Within r2SCAN+rVV10, Er6MnBi2 (P-62m) is found to have a modulus of rigidity of 36 GPa and a Young's modulus of 90 GPa. Within PBE0, Ba4CaSnSi8B4O28 (Fmm2) is found to have a calculated lowest direct bandgap of 5.41 eV, a density of 3.78 g/cc and a decomposition energy ΔEd (compound minus competing phases) of 22 meV/atom. ordered Cd0.75Zn0.25S (P-43m) was studied in DFT-HSE06, where its calculated band gap equals 2.38 eV. La3As2Se (Immm) was studied in DFT-r2SCAN, where its total magnetic moment per atom equals 0.00 μB per atom. K2HgO2 (I4/mmm) was studied in optB86b-vdW, where its calculated band gap equals 2.16 eV. Within r2SCAN+rVV10, SrN2 (I4/mmm) is found to have a bulk modulus B0 of 78 GPa. In the lab, it shows a bulk modulus of 78 GPa (298 K, synchrotron powder XRD in a diamond-anvil cell). the (110) Ta2NbOs surface (Fm-3m) was studied in DFT-r2SCAN, where its meta-GGA (r2SCAN) adsorption energy for *O equals -2.646 eV. the (110) La3SiCl3 surface (I4_132) was studied in RPBE (remark: on (110), C next to La, H to La and Si), where its activation barrier Ea for dissociating gaseous CH4 on the surface, calculated with the RPBE functional equals 1.11 eV, its RPBE transition-state energy for CH4 dissociation equals 1.11 eV and its RPBE dissociative adsorption energy of CH4 (adjacent fragments) equals 0.46 eV. Gd3Ru2In4 (P-6) was studied in DFT-r2SCAN, where its modulus of rigidity equals 31 GPa and its Young's modulus equals 83 GPa. Rb8Li8Mg7FeO16 (Cm) was studied in DFT-r2SCAN, where its average volume per atom equals 13.9 Å³/atom. SrAg2SnS4 (I222) was studied in an optimally tuned hybrid (PBE-based), where its tuned short-range exact-exchange mixing parameter equals 27.9 % and its spread Ω of the Wannier function used in the optimal tuning equals 2.17 Å². zinc-blende InP (F-43m) was studied in DFT-HSE06, where its calculated lowest direct bandgap equals 1.42 eV and its calculated Eg^SOC equals 1.39 eV. In the lab, it shows a band gap of 1.35 eV (300 K) and a band gap of 1.34 eV (298 K). SmBi3O4Cl4 (Pmm2) was studied in r2SCAN+rVV10, where its single-particle level of the hole polaron measured from the VBM equals 0.82 eV and its EST (hole) equals 0.245 eV. Within an estimate of Ce³⁺'s light (PBEsol ΔSCF and a learned potential's force constants), Sr2OsH6 (Fm-3m) is found to have an estimated Ce³⁺ Stokes shift of 0.09 eV and an est. emission FWHM per band (Ce³⁺ doublet, 300 K) of 125 meV. Within DFT-r2SCAN, ZnMn4S8 (R-3m) is found to have a lowest antisite pair formation energy of -0.03 eV. Within DFT-r2SCAN, In2V2O7 (C2/m) is found to have a calculated electronic band gap with the voids filled by Li atoms of 0.57 eV.